Ta2Nb2CN [#156], +1% (11-20) biaxial strain by PET-OMat-S (machine-learned potential) (remark: without LO-TO splitting) → highest phonon wavenumber at q = 0 (without LO–TO splitting) 619 1/cm
MgZrGa6 [#123] by r²SCAN+D3(BJ) → N(E) within ~0.2 eV of EF 0.325 states/eV per atom
1T-VSe2 [#164], +1.6% biaxial strain in (0001), no Poisson relaxation by r²SCAN+D3(BJ) → net magnetic moment μ 0.4 Bohr magnetons per atom
SrHfPt2 [#123] by DFT-HSE06 → calculated electronic band gap 0.0 eV
WAl5 [#155], uniaxially strained by +2.4% along [1-100] by DFT-r2SCAN → ⟨ε⊥⟩ -0.527 %
MoP [P-6m2], +0.8% uniaxial strain along [1-100] by DFT-PBEsol → calculated electronic band gap 0.0 eV; vs observed: unstrained MoP (P-6m2): band gap = 0 eV (a metal, no gap)
CdI2-type NiO2 by rVV10 (remark: doubtful: it relaxed to a cell whose proportions differ from the given one's by over 8%) → calculated electronic band gap 0.7 eV
Ca3Sc2O6 [#139] by DFT-PBEsol (remark: without LO-TO splitting) → highest phonon wavenumber at q = 0 (without LO–TO splitting) 711 1/cm